Calculated properties

crystal & space group & system & method & volume per atom [Å³/atom] & lab value \\
\hline
monoclinic CdZn$_2$Mg$_3$S$_3$Se$_3$ & Cm, #8 & - & HSE06 & 24 & - \\
monoclinic Cu$_7$Au$_3$ & C2/m, #12 & ε_[100] = -1.2%, uniaxial & MACE-MPA-0 (machine-learned potential) & 14 & - \\
monoclinic NiTi$_4$Hf$_2$Sb & Pm, #6 & -1.6% isotropic strain within the (100) plane & r2SCAN & 17 & - \\
wurtzite cadmium monosulfide & P6$_3$mc, #186 & ε_[1-100] = +1%, uniaxial & Stillinger-Weber (force field) & 25 & unstrained CdS (P63mc): volume 25.12 Å³/atom (diffraction) \\
triclinic C$_7$H$_7$IN$_2$Te & P-1, #2 & at 2 GPa & PET-OMat-S+D3(BJ) (machine-learned potential) & 12 & - \\
tetragonal SnCo$_8$ & I4/mmm, #139 & ferromagnetic configuration & r2SCAN & 12 & - \\
MnN2Se2 & P-3m1 & - & rev-vdW-DF2 & 21 & - \\
cubic Co$_7$Zr & Fm-3m, #225 & - & PBEsol & 11 & - \\
monoclinic GaAl$_3$N$_3$P & Cm, #8 & - & PET-MAD-S 1.6 (machine-learned potential) & 13 & - \\
hexagonal Ni$_2$Ge (dinickel germanide) & P-62m, #189 & -2% isotropic strain within the (0001) plane & r2SCAN & 12 & - \\
Hg5Cd2Te7 & R-3m & - & PET-OMat-S (machine-learned potential) & 29 & - \\
trigonal Al$_3$Cu$_2$Pt & P-3m1, #164 & - & HSE06 & 14 & - \\